formula	symmetry	system	functional	remark	result	measured
La5Pt2O12	C2/m	-	HSE06	-	calculated smallest direct gap 0.64 eV	-
Cd2TeSe	#122	(102)-oriented surface	the study of adsorption in HSE06 (starting from r2SCAN+rVV10's structures)	-	E_ad of O using HSE06 2.46 eV; E_ad of S using HSE06 0.81 eV; ΔΔE_ads(O − S) from HSE06 hybrid DFT 1.652 eV	-
alpha-MgH2	-	-	r²SCAN	-	average volume per atom 10.0 Å³/atom	volume = 10.27 Å³/atom (diffraction)
ScRh3B	Pm-3m	-	r²SCAN	-	E_form -0.80 eV atom⁻¹	-
La2SbH3	P-3m1	-	r²SCAN	-	shear modulus G 36 GPa; elastic modulus (E) 91 GPa	-
Ho(OH)2Br	#11	-	HSE06+D3	4f levels left out	calculated band-gap energy 5.19 eV	-
Ti5S2	#15	-	r²SCAN	-	bulk modulus 144 GPa	-
Zr2Se3S3	#6	-	r2SCAN+D4	-	calculated band-gap energy 0.90 eV	-
K3O(NO2)	#108	(110)-oriented surface	r²SCAN	-	surface energy per unit area 0.27 J m-2	-
Hf2N	#136	(111)-oriented surface	r²SCAN	-	F adsorption energy (r2SCAN) -2.929 eV	-
CoPd6Cu	#225	(111)-oriented surface	r²SCAN	-	surface energy per unit area 1.52 J m-2	-
K2TiSi3O9	P63/m	-	r2SCAN+rVV10	-	mass density 3.01 g/cm³; energy relative to competing phases -18 meV atom⁻¹; cohesive energy E_c 6.13 eV atom⁻¹	-
PdGe64	#166	S_i center	r²SCAN	-	relaxation volume of one S interstitial 25.1 Å³; ΔM_tot of the cell on adding one S atom 0.00 Bohr magnetons	-
DyCuW2O8	#2	-	r²SCAN	4f moments left out	net spin moment 0.00 μ_B/atom	-
Sr3Sb2Te2S4	#166	-	r²SCAN	-	mass density 4.57 g/cm³; energy relative to competing phases 37 meV atom⁻¹; cohesive energy E_c 3.84 eV atom⁻¹	-
P4O3S6	#11	(120)-oriented surface	r2SCAN+rVV10	-	surface energy per unit area 0.15 J m-2	-
HfSi53	F-43m	-	HSE06	-	E_form 0.05 eV atom⁻¹	-
GaAl3Sb4	#215	-	r2SCAN+rVV10	-	mass density 4.56 g/cm³; energy relative to competing phases 1 meV atom⁻¹; cohesive energy E_c 3.40 eV atom⁻¹	-
Cu3InO6	#65	(021)-oriented surface	r²SCAN	-	surface energy per unit area 0.87 J m-2	-
CsK2PdF5	#127	(100)-oriented surface	r2SCAN+rVV10	about 1.0 eV more on a face of like energy	semilocal electron affinity χ = E_vac − E_C 2.84 eV; semilocal ionisation potential IP = E_vac − E_V 5.62 eV	-
Y2ZnTe	Cmcm	(010) surface	r²SCAN	-	Cl adsorption energy (r2SCAN) -1.50 eV	-
YAg3Te3	#148	-	the study of doping limits (r2SCAN+rVV10, against HSE06's band edges)	-	p-type pinning level E_pin − E_VBM -0.04 eV; n-type Fermi-level limit below E_C 1.08 eV	-
La3Ag3Sb4	#220	-	HSE06	-	calculated smallest direct gap 0.90 eV; calculated band gap in the presence of spin-orbit coupling 0.68 eV	-
Tb3Co2Ge4	C2/m	(100) surface	r²SCAN	-	surface energy per unit area 1.32 J m-2	-
Ti2NbTl	Cmcm	(001) surface	r²SCAN	on (001), next to Nb and Ti	dissociation barrier of adsorbed H2O (r2SCAN) 0.25 eV; transition-state energy E_TS for dissociative adsorption of H2O (r²SCAN) -0.649 eV; r²SCAN co-adsorption energy of adjacent H2O fragments -3.87 eV	-
diopside (CaMgSi2O6)	C2/c	-	HSE06	-	average volume per atom 11.1 Å³/atom	volume = 10.96 Å³/atom (297 K, diffraction)
Ti3Rh2Cd3	#123	-	r²SCAN	-	E_form -0.43 eV atom⁻¹	-
Ba2FeUO6	#139	-	r2SCAN+U	-	site magnetic moment (max.) 3.42 Bohr magnetons; volume magnetization μ_0M 0.00 T; energy gain of the FM state over the most stable alternative spin configuration -2 meV per magnetic atom	-
MgCdO2	#166	-	the study of doping limits (r2SCAN+rVV10, against HSE06's band edges)	-	n-type Fermi-level limit below E_C -0.359 eV; p-type pinning level E_pin − E_VBM 0.49 eV	-
Cu5Al5Pb2	#65	-	r²SCAN	-	bulk modulus 89 GPa	-
Bi16Ge16IrTe47	#8	-	r2SCAN+rVV10	-	average volume per atom 33.2 Å³/atom	-
Ca2ZrTiSi2O10	#2	-	derived from HSE06, and from the study of self-trapping (r2SCAN, with the carrier's self-interaction removed), with any spin-orbit correction	-	calculated bandgap with any SOC correction, minus the depth of the electron polaron level 3.18 eV	-